Computed values

Calculations on Ga3Al2P4Bi (R3m) with DFT (PBEsol) yield a bulk modulus of 70 GPa.
Calculations on CdLiSb (No. 186) with DFT (PBEsol) yield a volume of 23.6 Å³/atom.
Calculations on VSr3PO8 (No. 160) with HISS yield a lowest optical phonon at the zone centre (negative if imaginary) of -68.68 cm⁻¹.
Calculations on ScZrTi2As2 (I4mm) with DFT (r2SCAN) yield a formation energy of -1.12 eV/atom.
With hybrid DFT (HSE06), we obtain for TlAgTe (No. 63) a hole mass (harmonic mean over directions) of 0.362 m_e.
With hybrid DFT (HSE06), we obtain for MoGeO2 (C2/m) (-3% biaxial strain in the (010) plane) a lowest optical phonon at the zone centre (negative if imaginary) of 67.41 cm⁻¹.
With DFT (r2SCAN), we obtain for ordered Cd0.25Hg0.5Zn0.25S (No. 8) (-1.5% uniaxial strain along [100]) (remark: without LO-TO splitting) a highest zone-center phonon of 317 cm-1.
With DFT (PBEsol), we obtain for AgRuLu2C (No. 123) a formation energy of -0.39 eV/atom.
Calculations on Sr2Sc2O5 (C2/m) (at 5 GPa) with DFT (PBEsol) yield a static dielectric constant of 15.3.
With DFT (r2SCAN), we obtain for BeCdGeSO3 (P1) a highest zone-centre vibration of the computed cell of 878.5 cm⁻¹.
Calculations on SrMg2As2O8 (R-3) with WC yield a calculated band gap of 3.64 eV.
With hybrid DFT (HSE06), we obtain for SnCo (No. 11) (remark: without LO-TO splitting) a highest zone-center phonon of 245 cm-1.
Calculations on AlGaAgNi (No. 216) (on the lattice of NiCuGaAl) with optB88-vdW yield a density of states within about 0.2 eV of the Fermi level of 0.225 states/eV per atom, a mean Fermi velocity of 11.01 10⁵ m/s and a largest spin moment on one atom of 0.000 μB.
With hybrid DFT (HSE06), we obtain for Heusler InCu2Gd (remark: without LO-TO splitting) a highest zone-center phonon of 156 cm-1.
Calculations on AuRb4I2Cl (No. 10) with hybrid DFT (HSE06) yield a calculated smallest direct gap of 4.078 eV.
With PET-OMat-S+D3(BJ) (machine-learned potential), we obtain for ordered GaTe0.5S0.5 (No. 160) (at 1 GPa) a volume of 24.9 Å³/atom.
Calculations on AgPdN2 (No. 194) with MACE-MPA-0 (machine-learned potential) (remark: without LO-TO splitting) yield a highest zone-center phonon of 531 cm-1.
Calculations on MgTaI4 (R-3m) with DFT (PBEsol) yield a density of states within about 0.2 eV of the Fermi level of 0.376 states/eV per atom.
Calculations on Ge2ZnS2Te (No. 156) (on the lattice of Ge2SnS2Te) with PET-OMAD-S (machine-learned potential) (remark: without LO-TO splitting) yield a highest zone-center phonon of 261 cm-1.
With hybrid DFT (HSE06), we obtain for wurtzite indium(III) phosphide (+0.5% uniaxial strain along [1-100]) a calculated band gap of 1.42 eV. Measurements on InP (P63mc) find a band gap of 1.42 eV (nanostructure, 300 K, photoluminescence).
With DFT (r2SCAN), we obtain for HgLi2SiS2Se2 (No. 42) a volume of 22.3 Å³/atom.
Calculations on AlTa (No. 63) with DFT (r2SCAN) yield a lowest optical phonon at the zone centre (negative if imaginary) of 62.75 cm⁻¹.
With hybrid DFT (HSE06), we obtain for ordered In0.5Ga0.5As0.5Sb0.5 (No. 99) (+0.75% biaxial strain in the (001) plane) a volume of 26.2 Å³/atom.
Calculations on AgCrHf (No. 129) with hybrid DFT (HSE06) yield a formation energy of 0.40 eV/atom.